Simulation summary

Crystal	Symmetry	Case	expt.	Functional	Remark	Result
RbIF6	R-3m	-	-	TM	-	formation energy from the elements -2.04 eV per atom
Sn3Ca2O8	C2/m	under uniaxial strain of -1% in the [010] direction	-	optB88-vdW	-	calculated minimum vertical band gap 2.583 eV
CuLaO3	Ama2	-	-	PBEsol	-	directionally averaged hole effective mass (harmonic mean) 2.816 m_e; modulus of rigidity (Hill average) 54.23 GPa; E_VRH 142.2 GPa; ν (Hill average) 0.311; isotropic aggregate VP 5.690 km s⁻¹
In2Cu2S3Te	C2	-	-	PET-MAD-S 1.6+D3(BJ) (machine-learned potential)	-	bulk modulus B 66 GPa
TiNbHfN3	P312	-	-	optB86b-vdW	-	average volume per atom 11.0 Å³/atom
Fe2YSi2	Fmmm	-	-	PBEsol+DMFT	-	max. long-lived d moment (PM state) 0.353 μ_B; maximum equal-time d-shell moment 1.705 μ_B; m*/m_band 1.409
SnPb3STe3	R3m	under uniaxial strain of +2% in the [0001] direction	-	r2SCAN+rVV10	-	average volume per atom 31.7 Å³/atom
InSbSe2Te	Cm	-	-	LDA	-	electronic DOS in a window of about ±0.4 eV centered on the Fermi energy 0.095 states/eV per atom
Zr4Nb2B3C	C2	-	-	TM	-	electronic DOS in a window of about ±0.2 eV centered on the Fermi energy 0.672 states/eV per atom
RuMoHf2	P4/mmm	-	-	PBEsol	-	formation energy from the elements -0.37 eV per atom
γ′-gallium selenide	-	-	GaSe (P63/mmc): volume = 24.13 Å³/atom (diffraction)	PET-OMat-S+D3(BJ) (machine-learned potential)	-	average volume per atom 24.6 Å³/atom
InZrHf	P4/nmm	-	-	BEEF-vdW	-	electronic DOS in a window of about ±0.2 eV centered on the Fermi energy 0.917 states/eV per atom
Ag4Sc3Y	P4/mmm	-	-	r2SCAN	-	electronic DOS in a window of about ±0.2 eV centered on the Fermi energy 0.678 states/eV per atom
Li2NaKSe2	P4mm	-	-	PBEsol	-	average volume per atom 22.1 Å³/atom
L12 Pt3Fe	-	+3% [110] uniaxial strain, lateral dimensions fixed	-	r2SCAN	not the ground state	average nearest-neighbor distance 2.750 Å; minimum first-shell coordination distance d_min of Fe 2.750 Å; longest Fe–neighbour distance in the first coordination sphere 2.833 Å
Mo4TiSc	F-43m	lattice parameters set to ScHfMo4 values	-	HSE06	-	calculated band gap Eg 0.00 eV
KAuF6 (potassium hexafluoroaurate)	R-3	-	-	vdW-DF-C09	-	calculated minimum vertical band gap 1.827 eV
WVHf	P3m1	-	-	TM	-	calculated band gap Eg 0.00 eV
CuRh	I41/amd	-	-	PBEsol	-	bulk modulus B 226 GPa
GaBiO3	Cm	at 12 GPa	-	LDA	doubtful: the cell may not be fully relaxed	calculated band gap Eg 1.78 eV
AlAuS2	P3m1	-	-	r2SCAN	-	average volume per atom 18.2 Å³/atom
SiSn	Fmmm	(010) biaxial strain, ε = +1.6%	-	r2SCAN	-	lattice parameter a 4.228 Å; b 9.827 Å; lattice constant c 11.17 Å; ρ_calc 4.202 g/cm^3; average nearest-neighbor distance 2.540 Å; minimum first-shell coordination distance d_min of Si 2.443 Å
BiCoS	Pmn21	-	-	WC	doubtful: it includes the strain energy of another functional's geometry	formation energy from the elements -0.29 eV per atom
RhKF6	R-3	-	-	LDA	-	electronic DOS in a window of about ±0.2 eV centered on the Fermi energy 0.794 states/eV per atom; spin polarisation near the Fermi level -99.59 %; largest local spin magnetic moment μ_spin 1.107 μ_B
NaK3Cs2H4F2	C2	-	-	DSH	-	calculated minimum vertical band gap 6.353 eV
In2MgSc3	P4/mmm	-	-	HSE06	-	formation energy from the elements -0.38 eV per atom
V2Fe	Cmcm	-	-	PBEsol	-	electronic DOS in a window of about ±0.2 eV centered on the Fermi energy 1.050 states/eV per atom; modulus of rigidity (Hill average) 92.47 GPa; E_VRH 245.9 GPa; ν (Hill average) 0.330; isotropic aggregate VP 7.008 km s⁻¹; isotropic aggregate VS 3.531 km s⁻¹
Sr3WO6	C2/m	-	-	mTASK	-	directionally averaged hole effective mass (harmonic mean) 2.558 m_e
Zr2Ti3VO2	Imm2	-1.2% uniaxial strain along [010]	-	PBEsol+U	-	electronic DOS in a window of about ±0.2 eV centered on the Fermi energy 0.624 states/eV per atom
Sc6Tl2InS3	C2/m	-	-	PBEsol	-	calculated band gap Eg 0.00 eV
TiZr2In	P4/mmm	-	-	PBEsol	-	average volume per atom 20.6 Å³/atom
Au3In2Sn	R32	-	-	PET-OMat-S (machine-learned potential)	without LO-TO splitting	highest Γ-point phonon frequency 141 cm^-1